First-principles data

compound  symmetry  system  measured  method  remark  result
WVO₄  Cmmm, #65  -  -  r2SCAN+rVV10  -  density of states within about 0.2 eV of the Fermi energy 0.287 states/eV per atom; spin polarization near EF 73.89 %; maximum local spin moment 1.760 Bohr magnetons
YSc₄In₃N₈  Pm, #6  (001)-plane biaxial strain: +2%  -  DFT (PBE)  -  calculated Eg (direct) 1.152 eV
ZrSnSSe₃  P3m1, #156  (0001)-plane biaxial strain: -2.4%  -  r2SCAN+rVV10  -  hole conductivity effective mass (directional harmonic mean) 0.487 m0; energy difference ΔE with respect to the unstrained lattice 13.83 meV/atom; half-trace of the in-plane stress tensor (compression negative) -3.809 GPa
MgCdSe2  R3m  -  -  RPBE  -  average volume per atom 29.4 Å³/atom
Zr₈CN₇  C2/m, #12  -  -  optB88-vdW  -  density of states within about 0.4 eV of the Fermi energy 0.309 states/eV per atom
GaInNAs  R3m, #160  -  -  optB88-vdW  -  density of states within about 0.2 eV of the Fermi energy 0.238 states/eV per atom; average band velocity magnitude at EF 8.548 10⁵ m/s
Fe₆Co₅Ni  Pmmm, #47  -  -  MEAM (force field)  -  min. optical phonon freq. at Γ (imag. as negative) 98.90 cm⁻¹
FeCoPt₆  P4mm, #99  -  -  DFT (PBEsol)  -  average volume per atom 14.2 Å³/atom
2H-tungsten diselenide  -  -  band gap 1.2 eV (n-type)  HSE06@PBE  -  calculated bandgap 1.39 eV
Ag (elemental silver)  -  uniaxial [110] strain of +3.6%, laterally clamped  -  SCAN  doubtful: the differences between the cells may be largely numerical noise or rounding  density of states within about 0.2 eV of the Fermi energy 0.273 states/eV per atom; average band velocity magnitude at EF 14.38 10⁵ m/s
Cd2STe  P3m1  +1% uniaxial strain along [11-20], other dimensions held  -  HSE06 hybrid DFT  -  calculated bandgap 0.83 eV
NbS₂ (niobium disulphide)  -  isolated sheet  -  DFT (PBE)  -  density of states within about 0.2 eV of the Fermi energy 0.889 states/eV per atom
Ag₂In₂Sb  Cm, #8  -  -  DFT-LDA  -  calculated bandgap 0.00 eV
alpha-cristobalite silicon dioxide  -  -  volume 14.35 Å³/atom (diffraction)  WC  -  average volume per atom 12.9 Å³/atom
ScIn₂GaO₆  R3, #146  (0001)-plane biaxial strain: +1%  -  DFT (PBE)  -  electron effective mass m* 0.26 m0
MgBrI  P3m1, #156  uniaxial strain ε = -0.8% along [112̄0]  -  GW (G0W0@PBE)  -  calculated bandgap 4.82 eV